DFT results

| compound | space group | method | volume [Å³ per atom] | measured |
|---|---|---|---|---|
| tetragonal K2LiVO4 | I-4 | r2SCAN | 15.0 | K2LiVO4 (C2/m): volume 15.24 Å³/atom (diffraction) |